Relaxed structures from a DFT study of Ge on S's site in ZnS (F-43m)

They can include metastable forms and reference structures, such as a clean host or a free molecule. Learned potentials proposed many of the starting structures, and made any amorphous part.

A periodic cell (GeS26Zn27, charge -2), relaxed in r2SCAN with forces of up to 0.14 eV/Å left:
54
Lattice="-8.0852 0 8.0852 0 8.0852 8.0852 -8.0852 8.0852 0" pbc="T T T"
Zn -5.384 2.701 2.699
Zn -8.088 5.421 2.7
Zn -10.751 8.083 2.697
S -4.037 4.049 4.043
S -6.733 6.712 4.064
S -9.467 9.429 4.08
Zn -8.082 2.697 5.434
Zn -2.694 2.696 5.388
Zn -5.405 5.407 5.381
Zn -13.471 8.085 5.416
Zn -8.084 8.083 5.362
S -6.718 4.075 6.704
S -9.422 6.725 6.739
S -4.034 6.738 6.73
S -12.085 9.427 6.701
S -6.734 9.429 6.734
S -9.433 12.133 6.735
Zn -10.735 2.698 8.084
Zn -13.467 5.422 8.078
Zn -8.083 5.351 8.085
Zn -16.118 8.132 8.137
Zn -10.801 8.081 8.081
Zn -5.385 8.082 8.081
Zn -13.495 10.755 8.105
Zn -8.086 10.788 8.079
Zn -10.774 13.492 8.098
S -12.104 6.714 9.434
S -6.734 6.724 9.435
S -9.432 9.43 9.432
S -4.036 9.427 9.434
Ge -14.825 9.474 9.428
S -6.733 12.125 9.433
S -12.089 12.158 9.418
S -9.454 14.795 9.431
S -9.463 4.073 9.45
Zn -13.53 8.136 10.724
Zn -10.785 5.408 10.762
Zn -8.088 8.083 10.781
Zn -16.145 10.753 10.756
Zn -10.816 10.786 10.782
Zn -13.47 13.438 10.78
S -9.436 6.736 12.135
S -12.108 9.417 12.142
S -6.735 9.427 12.13
S -9.421 12.109 12.128
S -12.128 14.815 12.125
S -14.835 12.16 12.16
Zn -13.472 10.784 13.431
Zn -10.78 8.127 13.472
Zn -16.153 13.49 13.48
Zn -10.778 13.468 13.474
S -9.447 9.413 14.804
S -12.128 12.108 14.827
S -14.822 14.796 14.799

A periodic cell (GeS26Zn27, charge +4), relaxed in r2SCAN:
54
Lattice="-8.0852 0 8.0852 0 8.0852 8.0852 -8.0852 8.0852 0" pbc="T T T"
Zn -2.734 5.337 2.642
Zn -0.448 2.993 2.988
Zn -5.079 7.61 3.004
S -4.049 4.018 4.033
S -6.804 6.707 4.053
S -9.441 9.363 4.054
Zn -2.727 2.65 5.355
Zn -5.441 5.334 5.35
Zn -10.777 5.396 5.394
Zn -2.641 7.961 5.445
Zn -8.087 8.079 5.444
Zn -0.126 5.489 5.478
Zn -5.405 10.786 5.605
S -6.817 4.028 6.716
S -9.441 6.723 6.727
S -4.1 6.703 6.706
S -12.115 9.363 6.726
S -9.454 12.079 6.717
S -6.758 9.403 6.761
Zn -5.095 2.991 7.636
Zn -0.303 7.806 7.784
Zn -2.607 5.489 7.961
Zn -8.097 5.437 8.07
Zn -10.726 8.079 8.081
Zn -5.396 8.092 8.095
Zn -2.76 10.739 8.084
Zn -8.077 10.78 8.094
Zn -5.431 13.423 8.096
S -9.452 4.03 9.352
S -12.118 6.707 9.363
S -6.766 6.746 9.403
S -9.41 9.403 9.411
S -4.061 9.413 9.425
S -6.74 12.095 9.43
S -12.186 12.062 9.505
S -9.449 14.802 9.454
Ge -13.791 10.503 10.468
Zn -8.072 13.422 10.742
Zn -5.391 5.617 10.778
Zn -8.076 8.092 10.773
Zn -2.747 8.1 10.754
Zn -10.565 10.785 10.766
Zn -5.396 10.764 10.774
S -12.222 9.519 12.033
S -9.465 6.705 12.07
S -6.745 9.412 12.107
S -14.751 12.067 12.072
S -9.418 12.148 12.146
S -12.101 14.835 12.155
Zn -5.419 8.1 13.423
Zn -8.085 10.739 13.409
S -9.481 9.441 14.773
S -12.11 12.148 14.837
S -14.805 14.803 14.805

A periodic cell (GeS26Zn27, charge -1, atomic moments summing to 0.6 μB), relaxed in r2SCAN with forces of up to 0.11 eV/Å left:
54
Lattice="-8.0852 0 8.0852 0 8.0852 8.0852 -8.0852 8.0852 0" pbc="T T T"
Zn -5.381 2.694 2.693
Zn -8.084 5.398 2.699
Zn -10.734 8.091 2.684
Zn -5.397 8.062 2.723
S -4.028 4.024 4.048
S -9.392 9.461 4.018
S -6.733 6.685 4.083
Zn -10.771 5.392 5.394
Zn -5.379 5.383 5.39
Zn -13.472 8.093 5.421
Zn -8.072 8.088 5.367
Zn -10.774 10.753 5.392
Zn -8.079 13.468 5.391
S -6.763 4.084 6.705
S -4.03 6.72 6.737
S -9.439 6.767 6.732
S -6.725 9.427 6.735
S -9.428 12.107 6.736
S -12.151 9.464 6.77
Zn -10.741 2.679 8.071
Zn -5.46 2.825 8.14
Zn -13.456 5.399 8.084
Zn -8.096 5.413 8.074
Zn -10.81 8.091 8.097
Zn -5.375 8.083 8.081
Zn -8.077 10.778 8.088
Zn -10.772 13.468 8.087
S -9.442 4.071 9.416
S -12.096 6.699 9.444
S -6.727 6.736 9.437
Ge -14.815 9.35 9.429
S -9.433 9.428 9.437
S -4.023 9.426 9.431
S -6.728 12.122 9.433
S -9.448 14.78 9.425
S -12.094 12.159 9.46
Zn -8.002 2.813 10.739
Zn -10.774 5.383 10.775
Zn -8.085 8.084 10.786
Zn -10.795 10.768 10.8
Zn -13.444 13.503 10.801
S -9.426 6.717 12.128
S -6.729 9.426 12.132
S -9.43 12.117 12.132
S -12.098 14.856 12.143
S -12.096 9.401 12.154
S -14.777 12.166 12.165
Zn -10.771 8.086 13.474
Zn -13.442 10.767 13.463
Zn -8.095 10.767 13.491
S -9.443 9.399 14.797
S -12.107 12.114 14.828
S -14.809 14.77 14.789
Zn -16.154 16.144 16.149

A periodic cell (GeS26Zn27, charge +1, atomic moments summing to 0.6 μB), relaxed in r2SCAN:
54
Lattice="-8.0852 0 8.0852 0 8.0852 8.0852 -8.0852 8.0852 0" pbc="T T T"
Zn -5.399 5.391 0.008
Zn -8.072 5.405 2.681
Zn -2.707 5.377 2.688
Zn -5.28 8.096 2.829
Zn -0.248 2.963 2.94
S -4.037 4.008 4.031
S -9.427 9.386 4.035
S -6.72 6.723 4.051
Zn -10.777 5.395 5.382
Zn -5.376 5.385 5.365
Zn -2.689 8.014 5.379
Zn -8.044 8.061 5.41
Zn -5.355 10.749 5.428
Zn -10.796 10.77 5.398
Zn -8.086 13.467 5.397
S -6.772 4.071 6.691
S -9.443 6.749 6.734
S -4.04 6.702 6.735
S -6.73 9.422 6.744
S -9.427 12.095 6.726
S -12.166 9.414 6.769
Zn -5.303 2.907 7.981
Zn -2.736 10.751 8.048
Zn -8.076 5.428 8.065
Zn -10.77 8.08 8.108
Zn -5.382 8.071 8.072
Zn -8.078 10.773 8.091
Zn -10.755 13.475 8.067
Ge -14.663 9.238 9.289
S -9.441 4.027 9.376
S -12.122 6.725 9.441
S -6.738 6.735 9.428
S -9.428 9.427 9.434
S -4.051 9.423 9.422
S -6.739 12.124 9.428
S -9.433 14.818 9.414
S -12.09 12.152 9.461
Zn -2.72 8.065 10.735
Zn -5.377 5.432 10.766
Zn -8.088 8.083 10.777
Zn -10.752 10.775 10.793
Zn -5.405 10.773 10.765
S -9.418 6.694 12.109
S -6.745 9.427 12.119
S -14.769 12.113 12.135
S -9.425 12.153 12.115
S -12.125 14.834 12.134
S -12.048 9.441 12.193
Zn -8.103 10.777 13.441
Zn -5.421 8.081 13.455
S -9.501 9.443 14.74
S -12.131 12.149 14.825
S -14.831 14.812 14.816
Zn -8.212 8.114 16.05

A periodic cell (GeS26Zn27, charge +1, atomic moments summing to 1.8 μB), relaxed in r2SCAN:
54
Lattice="-8.0852 0 8.0852 0 8.0852 8.0852 -8.0852 8.0852 0" pbc="T T T"
Zn -2.697 5.398 2.702
Zn -0.126 2.82 2.815
Zn -5.262 7.958 2.815
S -4.043 4.041 4.035
S -6.755 6.721 4.049
S -9.449 9.411 4.057
Zn -2.694 2.718 5.384
Zn -5.376 5.398 5.382
Zn -0.012 5.398 5.386
Zn -8.079 8.09 5.41
Zn -5.392 10.776 5.404
S -6.749 4.055 6.714
S -9.43 6.729 6.732
S -4.039 6.736 6.732
S -12.107 9.41 6.713
S -6.735 9.43 6.739
S -9.428 12.125 6.735
Zn -5.262 2.82 7.954
Zn -0.125 7.959 7.954
Zn -8.078 5.41 8.084
Zn -2.692 5.397 8.065
Zn -10.754 8.09 8.082
Zn -5.39 8.087 8.081
Zn -8.084 10.78 8.082
Zn -2.712 10.776 8.082
Zn -5.392 13.453 8.082
S -9.451 4.056 9.412
S -12.113 6.72 9.405
S -6.736 6.738 9.428
S -9.426 9.429 9.429
S -4.046 9.43 9.427
Ge -14.821 9.452 9.422
S -12.106 12.14 9.444
S -6.735 12.118 9.427
S -9.443 14.804 9.449
Zn -5.394 5.411 10.77
Zn -8.083 8.088 10.774
Zn -2.72 8.09 10.771
Zn -10.758 10.777 10.773
Zn -5.391 10.781 10.774
Zn -8.08 13.452 10.772
S -9.432 6.736 12.123
S -12.114 9.446 12.133
S -6.737 9.429 12.117
S -14.807 12.14 12.142
S -9.433 12.124 12.127
S -12.125 14.815 12.123
Zn -5.393 8.09 13.444
Zn -10.779 8.08 13.469
Zn -8.08 10.778 13.451
Zn -10.78 13.477 13.471
S -9.443 9.446 14.804
S -12.123 12.123 14.816
S -14.8 14.805 14.805

A periodic cell (GeS26Zn27, charge +3, atomic moments summing to 0.5 μB), relaxed in r2SCAN:
54
Lattice="-8.0852 0 8.0852 0 8.0852 8.0852 -8.0852 8.0852 0" pbc="T T T"
Zn -5.385 5.352 0.052
Zn -8.032 5.358 2.699
Zn -2.773 5.452 2.68
Zn -0.488 2.987 2.882
Zn -5.133 8.027 2.947
S -4.053 4.052 4.028
S -6.748 6.818 3.988
S -9.468 9.383 4.028
Zn -5.4 5.458 5.302
Zn -2.75 2.67 5.352
Zn -10.769 5.399 5.401
Zn -0.086 5.385 5.448
Zn -8.066 8.108 5.413
Zn -2.565 8.002 5.514
Zn -5.289 10.707 5.532
S -6.825 4.159 6.634
S -9.46 6.788 6.712
S -12.161 9.388 6.72
S -9.432 12.031 6.73
S -4.042 6.683 6.758
S -6.726 9.411 6.753
Zn -5.242 2.984 7.62
Zn -0.259 7.733 7.825
Zn -2.64 5.376 8.001
Zn -8.113 5.493 8.059
Zn -10.758 8.11 8.104
Zn -5.386 8.078 8.089
Zn -8.044 10.749 8.121
Zn -2.741 10.755 8.088
S -9.526 4.141 9.347
S -6.74 6.73 9.424
S -12.177 6.81 9.42
S -9.411 9.411 9.442
S -4.059 9.42 9.424
S -6.729 12.106 9.442
S -12.219 11.94 9.526
S -9.468 14.74 9.464
Ge -14.09 10.422 10.134
Zn -2.761 8.075 10.745
Zn -5.39 5.501 10.773
Zn -8.072 8.078 10.779
Zn -5.389 10.775 10.779
Zn -10.627 10.716 10.875
S -14.719 11.908 11.999
S -9.404 6.682 12.12
S -6.746 9.423 12.111
S -9.405 12.159 12.149
S -12.123 14.805 12.139
S -11.934 9.414 12.31
Zn -5.429 8.079 13.414
Zn -8.078 10.762 13.43
S -12.108 12.153 14.846
S -14.791 14.737 14.788
S -9.352 9.453 14.898

A periodic cell (GeS26Zn27, charge +4), relaxed in r2SCAN with forces of up to 0.12 eV/Å left:
54
Lattice="-8.0852 0 8.0852 0 8.0852 8.0852 -8.0852 8.0852 0" pbc="T T T"
Zn -2.706 2.752 0.048
Zn -2.694 0.11 2.73
Zn -5.352 2.735 2.724
Zn -7.997 5.374 2.721
Zn -0.269 3.069 3.05
Zn -5.079 7.83 3.026
S -4.005 4.083 4.075
S -6.742 6.78 4.098
S -9.386 9.461 4.102
Zn -5.337 0.06 5.338
Zn -8.032 2.756 5.307
Zn -2.687 2.726 5.406
Zn -5.394 5.382 5.38
Zn -10.736 5.456 5.42
Zn -8.048 8.149 5.49
Zn -5.398 10.855 5.538
S -6.779 4.082 6.755
S -9.41 6.788 6.763
S -3.974 6.769 6.786
S -12.097 9.433 6.763
S -6.716 9.477 6.808
S -9.424 12.225 6.809
Zn -1.538 6.889 7.145
Zn -5.23 2.887 7.843
Zn -13.437 5.403 8.133
Zn -8.073 5.499 8.117
Zn -10.698 8.144 8.119
Zn -11.104 13.139 8.101
Zn -5.381 8.176 8.17
Zn -8.035 10.823 8.166
Ge -15.728 8.507 8.394
S -9.395 4.083 9.431
S -12.103 6.801 9.432
S -6.713 6.786 9.449
S -9.237 15.014 9.436
S -9.402 9.477 9.464
S -4.003 9.485 9.458
S -6.682 12.161 9.461
S -12.284 12.013 9.589
Zn -10.777 5.418 10.774
Zn -5.42 5.525 10.845
Zn -8.039 8.149 10.778
Zn -10.692 10.795 10.816
S -6.706 9.462 12.133
S -9.419 12.188 12.131
S -12.066 14.858 12.133
S -9.433 6.795 12.155
S -12.166 9.563 12.158
S -14.775 12.211 12.23
Zn -10.81 8.23 13.333
Zn -8.033 5.483 13.477
S -9.316 9.391 14.912
S -12.076 12.192 14.854
S -14.838 14.957 14.927

A periodic cell (GeS26Zn27, charge +2), relaxed in r2SCAN:
54
Lattice="-8.0852 0 8.0852 0 8.0852 8.0852 -8.0852 8.0852 0" pbc="T T T"
Zn -5.416 5.437 0.042
Ge -7.381 8.965 1.906
Zn -5.402 8.059 2.916
S -9.101 9.297 3.772
S -3.967 3.958 4.007
S -6.685 6.53 4.154
Zn -10.77 5.377 5.393
Zn -2.729 7.997 5.355
Zn -10.723 10.8 5.384
Zn -5.317 5.23 5.451
Zn -7.955 7.973 5.452
Zn -5.351 10.761 5.452
S -9.421 6.724 6.732
S -12.018 9.368 6.671
S -6.69 9.387 6.748
S -9.343 12.067 6.702
S -6.756 3.926 6.785
S -4.002 6.631 6.758
Zn -5.044 2.904 7.803
Zn -2.76 10.776 8.043
Zn -8.037 5.426 8.066
Zn -5.341 8.037 8.073
Zn -10.729 8.053 8.134
Zn -8.033 10.729 8.099
Zn -10.715 13.39 8.066
S -9.514 4.125 9.347
S -6.702 6.715 9.426
S -9.397 9.405 9.44
S -4.01 9.394 9.415
S -6.702 12.085 9.427
S -9.367 14.719 9.45
S -12.2 6.826 9.468
S -12.085 12.075 9.47
Zn -2.701 8.012 10.692
Zn -5.338 5.436 10.76
Zn -10.853 5.473 10.759
Zn -8.063 8.058 10.773
Zn -10.739 10.706 10.811
Zn -5.373 10.733 10.753
Zn -8.037 13.351 10.827
Zn -8.385 3.293 11.059
S -9.414 6.697 12.117
S -6.721 9.406 12.109
S -9.444 12.088 12.143
S -12.083 14.83 12.129
S -12.114 9.421 12.181
S -14.737 12.189 12.185
Zn -5.394 8.078 13.437
Zn -8.088 10.729 13.428
Zn -16.125 13.564 13.537
S -9.562 9.461 14.709
S -12.161 12.187 14.845
S -14.832 14.927 14.891
Zn -8.313 8.16 16.015

A periodic cell (GeS26Zn27, charge +2), relaxed in r2SCAN with forces of up to 0.12 eV/Å left:
54
Lattice="-8.0852 0 8.0852 0 8.0852 8.0852 -8.0852 8.0852 0" pbc="T T T"
Ge -7.486 8.887 1.838
Zn -2.837 5.471 2.658
Zn -0.354 3.217 2.879
Zn -5.522 7.989 2.887
S -9.224 9.328 3.832
S -4.019 3.967 4.018
S -6.729 6.51 4.215
Zn -2.817 8.015 5.282
Zn -8.025 7.988 5.445
Zn -10.738 10.783 5.354
Zn -5.426 10.762 5.404
Zn -5.347 5.222 5.491
S -9.486 6.727 6.719
S -12.067 9.373 6.657
S -6.737 9.392 6.733
S -9.38 12.08 6.697
S -6.805 3.914 6.803
S -4.023 6.66 6.754
Zn -5.058 2.924 7.798
Zn -2.839 10.792 8.018
Zn -8.107 5.426 8.053
Zn -5.392 8.043 8.062
Zn -10.792 8.053 8.123
Zn -8.078 10.73 8.092
Zn -10.712 13.436 8.051
Zn -5.48 13.51 8.102
S -9.597 4.134 9.319
S -6.768 6.725 9.405
S -12.264 6.809 9.436
S -9.456 9.41 9.422
S -4.055 9.395 9.401
S -12.086 12.12 9.448
S -6.747 12.081 9.427
S -9.312 14.802 9.471
Zn -5.391 5.444 10.727
Zn -2.745 8.037 10.7
Zn -8.122 8.072 10.761
Zn -10.789 10.709 10.795
Zn -5.402 10.736 10.753
Zn -8.05 13.352 10.851
S -9.477 6.704 12.088
S -12.227 9.412 12.1
S -6.773 9.416 12.095
S -9.498 12.1 12.127
S -14.807 12.165 12.105
S -12.137 14.83 12.102
Zn -5.438 8.087 13.412
Zn -8.129 10.752 13.411
Zn -8.096 5.447 13.467
Zn -10.829 13.469 13.463
S -9.66 9.493 14.641
S -12.24 12.187 14.802
S -14.888 14.908 14.834
Zn -8.361 8.185 15.864

A periodic cell (GeS26Zn27, charge +2, atomic moments summing to 1.2 μB), relaxed in r2SCAN:
54
Lattice="-8.0852 0 8.0852 0 8.0852 8.0852 -8.0852 8.0852 0" pbc="T T T"
Ge -7.34 9.168 1.977
Zn -5.28 7.908 2.917
S -9.188 9.328 3.817
S -4 3.985 4.004
S -6.738 6.58 4.098
Zn -2.626 2.721 5.342
Zn -5.335 5.291 5.416
Zn -8.008 8.022 5.423
Zn -2.696 8.055 5.411
Zn -5.366 10.764 5.437
S -6.762 3.982 6.746
S -9.423 6.733 6.716
S -4.024 6.667 6.742
S -12.028 9.388 6.66
S -6.702 9.391 6.733
S -9.373 12.07 6.718
Zn -5.063 2.931 7.778
Zn -0.201 7.914 8.002
Zn -8.051 5.441 8.064
Zn -5.359 8.047 8.075
Zn -10.721 8.076 8.104
Zn -8.041 10.729 8.087
Zn -2.723 10.763 8.078
Zn -10.789 13.373 8.052
Zn -5.394 13.452 8.102
S -9.521 4.163 9.36
S -6.712 6.725 9.431
S -12.163 6.779 9.416
S -9.398 9.405 9.435
S -4.018 9.393 9.418
S -6.71 12.077 9.424
S -12.117 12.064 9.481
S -9.472 14.665 9.454
Zn -2.712 8.024 10.723
Zn -5.349 5.442 10.771
Zn -10.828 5.469 10.794
Zn -8.065 8.064 10.781
Zn -10.736 10.711 10.797
Zn -5.373 10.732 10.756
Zn -8.074 13.351 10.786
Zn -8.204 3.257 10.917
S -9.425 6.737 12.14
S -6.719 9.406 12.116
S -12.087 14.822 12.141
S -12.119 9.42 12.168
S -9.438 12.069 12.152
S -14.732 12.249 12.238
Zn -5.39 8.077 13.44
Zn -8.082 5.47 13.542
Zn -8.083 10.713 13.451
Zn -10.764 13.455 13.475
S -9.451 9.42 14.835
S -12.12 12.139 14.835
S -14.791 14.867 14.88

A periodic cell (GeS26Zn27, charge +2), relaxed in r2SCAN:
54
Lattice="-8.0852 0 8.0852 0 8.0852 8.0852 -8.0852 8.0852 0" pbc="T T T"
Zn -5.357 5.38 0.073
Zn -0.399 2.947 2.702
Zn -8.009 5.384 2.725
Zn -2.783 5.492 2.712
S -4.051 4.053 4.027
S -6.707 6.845 3.988
S -9.456 9.423 3.981
Zn -5.356 5.501 5.294
Zn -2.744 2.677 5.356
Zn -10.773 5.409 5.396
Zn -8.065 8.125 5.376
Zn -8.128 13.388 5.402
Zn -5.274 10.696 5.498
Zn -2.504 7.999 5.569
S -6.833 4.237 6.577
S -9.483 6.836 6.696
S -12.21 9.438 6.73
S -9.425 12.014 6.74
S -4.006 6.681 6.787
S -6.715 9.404 6.755
Zn -5.459 2.929 7.722
Zn -0.247 7.707 7.836
Zn -8.129 5.514 8.033
Zn -10.777 13.371 8.05
Zn -10.805 8.136 8.105
Zn -5.38 8.06 8.096
Zn -8.041 10.737 8.125
Zn -2.731 10.774 8.09
S -9.573 4.215 9.332
S -6.731 6.708 9.432
S -4.051 9.424 9.421
S -6.723 12.114 9.445
S -12.184 6.843 9.462
S -9.41 9.405 9.45
S -12.206 11.904 9.525
S -9.479 14.71 9.464
Ge -14.198 10.237 10.033
Zn -2.75 8.067 10.747
Zn -5.39 5.399 10.766
Zn -8.066 8.062 10.782
Zn -5.387 10.775 10.78
Zn -10.66 10.705 10.89
Zn -13.253 8.222 11.008
S -14.725 11.884 12.015
S -9.377 6.678 12.148
S -6.746 9.425 12.116
S -9.405 12.169 12.143
S -12.142 14.797 12.117
S -11.846 9.403 12.399
Zn -5.419 8.075 13.425
Zn -8.071 10.784 13.434
S -12.111 12.162 14.846
S -14.787 14.711 14.776
S -9.301 9.474 14.945

A periodic cell (GeS26Zn27, charge +2), relaxed in r2SCAN:
54
Lattice="-8.0852 0 8.0852 0 8.0852 8.0852 -8.0852 8.0852 0" pbc="T T T"
Zn -5.402 5.389 0.013
Zn -8.064 5.389 2.679
Zn -2.709 5.381 2.705
Zn -5.21 8.083 2.884
Zn -0.269 2.99 2.955
S -4.039 4.007 4.039
S -6.718 6.731 4.045
S -9.414 9.378 4.029
Zn -10.783 5.403 5.381
Zn -5.371 5.379 5.374
Zn -2.699 7.994 5.38
Zn -8.041 8.07 5.428
Zn -10.776 10.776 5.389
Zn -5.366 10.765 5.442
Zn -8.098 13.467 5.403
S -6.786 4.038 6.711
S -9.439 6.743 6.729
S -4.048 6.701 6.749
S -12.138 9.377 6.748
S -6.723 9.425 6.747
S -9.421 12.091 6.741
Zn -5.128 2.988 7.809
Zn -8.082 5.438 8.078
Zn -10.74 8.072 8.124
Zn -5.388 8.079 8.084
Zn -8.065 10.768 8.099
Zn -2.754 10.772 8.054
Zn -10.754 13.469 8.064
S -9.45 4.038 9.377
S -12.128 6.737 9.447
S -6.739 6.735 9.427
Ge -14.816 9.093 9.422
S -9.418 9.425 9.439
S -4.051 9.429 9.418
S -6.732 12.125 9.431
S -9.414 14.834 9.411
S -12.107 12.121 9.473
Zn -2.73 8.078 10.735
Zn -5.395 5.436 10.767
Zn -8.082 8.081 10.776
Zn -10.726 10.763 10.797
Zn -5.399 10.772 10.764
S -9.417 6.7 12.112
S -6.745 9.429 12.11
S -14.774 12.121 12.141
S -9.427 12.166 12.109
S -12.124 14.831 12.12
S -12.04 9.462 12.211
Zn -5.428 8.076 13.428
Zn -8.109 10.773 13.406
S -9.536 9.476 14.711
S -12.138 12.167 14.824
S -14.835 14.828 14.825
Zn -8.281 8.105 15.952

A periodic cell (GeS63Zn64, charge -2), relaxed in r2SCAN:
128
Lattice="-10.7802 0 10.7802 0 10.7802 10.7802 -10.7802 10.7802 0" pbc="T T T"
Zn -5.38 2.696 2.694
Zn -8.087 5.404 2.692
Zn -10.78 8.124 2.695
Zn -13.439 10.782 2.696
S -4.047 4.05 4.046
S -6.733 6.733 4.048
S -9.428 9.392 4.084
S -12.176 12.134 4.09
Zn -8.086 2.696 5.401
Zn -2.707 2.695 5.401
Zn -5.391 5.392 5.389
Zn -13.472 8.088 5.387
Zn -8.091 8.081 5.397
Zn -16.169 10.776 5.391
Zn -10.782 10.782 5.353
S -6.734 4.05 6.733
S -9.441 6.741 6.733
S -4.042 6.739 6.737
S -12.127 9.431 6.742
S -6.732 9.429 6.741
S -14.822 12.121 6.737
S -9.437 12.126 6.732
S -12.132 14.83 6.742
Zn -10.777 2.694 8.123
Zn -5.379 2.695 8.073
Zn -13.474 5.39 8.086
Zn -8.096 5.407 8.071
Zn -2.695 5.392 8.085
Zn -16.172 8.088 8.088
Zn -10.786 8.084 8.085
Zn -5.391 8.09 8.085
Zn -18.863 10.782 8.121
Zn -13.477 10.776 8.083
Zn -8.088 10.785 8.072
Zn -10.779 13.476 8.074
S -9.424 4.087 9.387
S -12.125 6.736 9.435
S -6.731 6.743 9.426
S -14.818 9.432 9.434
S -9.43 9.434 9.433
S -4.046 9.429 9.426
S -17.47 12.134 9.384
S -12.126 12.128 9.433
S -6.739 12.125 9.434
S -14.817 14.83 9.428
S -9.434 14.821 9.434
S -12.133 17.513 9.427
Zn -13.437 2.694 10.783
Zn -10.777 5.353 10.783
Zn -18.865 8.124 10.78
Zn -13.475 8.084 10.773
Zn -8.086 8.076 10.781
Zn -2.703 8.08 10.784
Zn -21.531 10.809 10.811
Zn -16.206 10.783 10.778
Zn -10.782 10.779 10.778
Zn -5.378 10.784 10.782
Zn -18.887 13.454 10.804
Zn -13.485 13.477 10.781
Zn -8.084 13.478 10.778
Zn -16.157 16.188 10.789
Zn -10.778 16.184 10.782
S -12.174 4.088 12.135
S -14.827 6.741 12.119
S -9.432 6.734 12.128
S -17.475 9.39 12.131
S -12.127 9.434 12.129
S -6.738 9.434 12.126
Ge -20.215 12.142 12.125
S -14.827 12.127 12.124
S -9.432 12.126 12.128
S -4.037 12.126 12.132
S -12.125 14.822 12.126
S -6.739 14.821 12.13
S -17.47 14.87 12.121
S -14.819 17.521 12.136
S -9.433 17.524 12.127
S -12.172 20.169 12.125
Zn -18.898 10.812 13.441
Zn -13.49 5.408 13.464
Zn -16.163 8.08 13.469
Zn -10.779 8.076 13.474
Zn -13.488 10.785 13.473
Zn -8.083 10.78 13.477
Zn -21.538 13.454 13.452
Zn -16.207 13.475 13.472
Zn -10.781 13.478 13.477
Zn -18.868 16.134 13.473
Zn -13.477 16.172 13.481
Zn -16.17 18.865 13.481
S -12.134 6.743 14.829
S -14.819 9.429 14.829
S -9.434 9.434 14.823
S -12.126 12.125 14.821
S -6.738 12.128 14.822
S -14.821 14.819 14.821
S -9.43 14.822 14.821
S -17.518 17.517 14.822
S -12.126 17.513 14.822
S -14.826 20.211 14.823
S -17.479 12.122 14.862
S -20.22 14.869 14.869
Zn -18.868 13.475 16.133
Zn -13.475 8.09 16.169
Zn -16.162 10.795 16.178
Zn -10.778 10.785 16.183
Zn -13.476 13.483 16.172
Zn -21.551 16.188 16.183
Zn -16.171 16.169 16.169
Zn -10.787 16.172 16.173
Zn -18.859 18.865 16.17
S -12.134 9.429 17.514
S -14.823 12.136 17.517
S -9.428 12.126 17.524
S -17.519 14.82 17.519
S -12.126 14.82 17.518
S -20.204 17.521 17.521
S -14.822 17.519 17.518
S -17.517 20.211 17.514
Zn -10.775 8.08 18.857
Zn -13.485 10.796 18.855
Zn -16.169 13.483 18.864
Zn -18.859 16.172 18.863
S -12.167 12.121 20.173
S -14.823 14.819 20.215
S -17.518 17.513 20.214
S -20.216 20.17 20.17
Zn -16.168 16.172 21.554
